Calculated properties

1. CrSi2-type HfSn2: PET-OMat-S (machine-learned potential) volume per atom 22.8 Å^3/atom
2. intermetallic IrNi2Cu2 in R-3m: PBEsol volume per atom 11.7 Å^3/atom
3. PtCoNi2B2 in Fmm2: PBE volume per atom 9.7 Å^3/atom
4. hexagonal perovskite cesium magnesium chloride, biaxially strained by -3% in the (0001) plane: PBE volume per atom 28.3 Å^3/atom
5. CdHgZnSe3 in P3m1: PBE volume per atom 28.0 Å^3/atom
6. GeSe2 in P-3m1: optB88-vdW volume per atom 23.9 Å^3/atom
7. tantalum niobium molybdenum phosphide TaNbMoP3 in P3m1, biaxially strained by -1% in the (0001) plane: PET-MAD-S 1.6 (machine-learned potential) volume per atom 15.1 Å^3/atom
8. intermetallic FeCo2Pt in Cm, uniaxially strained by +1.5% along [001]: SevenNet-l3i5 (machine-learned potential) volume per atom 12.4 Å^3/atom
9. ruthenium silicide RuSi2 in Fm-3m: RPBE volume per atom 15.6 Å^3/atom
10. Hf2ZrTiO8 in P-42m, -1.6% uniaxial strain along [100]: MACE-MPA-0+D3(BJ) (machine-learned potential) volume per atom 10.8 Å^3/atom
11. vanadium hafnium tantalum carbide V2HfTa2C5 in Immm: PBEsol volume per atom 10.4 Å^3/atom
12. WSe3 (tungsten triselenide) in Pm-3m: PET-OMAD-S (machine-learned potential) volume per atom 29.1 Å^3/atom
13. manganese iridium silicide MnIrSi in Pnma: MACE-MPA-0 (machine-learned potential) volume per atom 14.0 Å^3/atom
14. intermetallic ScTaV2Re2 in Imm2: CHGNet 0.3.0 (machine-learned potential) volume per atom 16.3 Å^3/atom
15. Ta2O5 (tantala) in Pmmn, biaxially strained by +0.5% in the (100) plane: PBEsol volume per atom 13.9 Å^3/atom [experiment: unstrained Ta2O5 (Pmmm): volume 12.73 Å³/atom (diffraction)]
16. intermetallic NbMo3 in C2/m, Immm ordering: PBEsol volume per atom 15.8 Å^3/atom
17. intermetallic TaNb3 in Fm-3m, biaxially strained by -1% in the (001) plane: PBEsol volume per atom 17.4 Å^3/atom
18. titanium vanadium oxide TiVO4 in C2/c: PBE volume per atom 10.4 Å^3/atom
19. Na2CrMnO4 in C2/c: PBE+U volume per atom 10.8 Å^3/atom
20. 15R-zinc sulphide: r2SCAN volume per atom 19.6 Å^3/atom [experiment: volume 19.85 Å³/atom (15-layer polytype, diffraction)]
21. LaO12Sb5 in R-3m: PET-OMat-S (machine-learned potential) volume per atom 14.6 Å^3/atom [experiment: volume 13.96 Å³/atom (293 K, diffraction)]
22. MgCd2HgSe4 in Cm: PBEsol volume per atom 27.8 Å^3/atom
23. lithium gold antimonide Li2AuSb in F-43m, uniaxially strained by +1.6% along [111]: PBEsol volume per atom 17.4 Å^3/atom [experiment: unstrained Li2AuSb (F-43m): volume 16.71 Å³/atom (diffraction)]
24. intermetallic CoAu2AgSn4 in P2/m, uniaxially strained by +1% along [010]: PBEsol volume per atom 20.7 Å^3/atom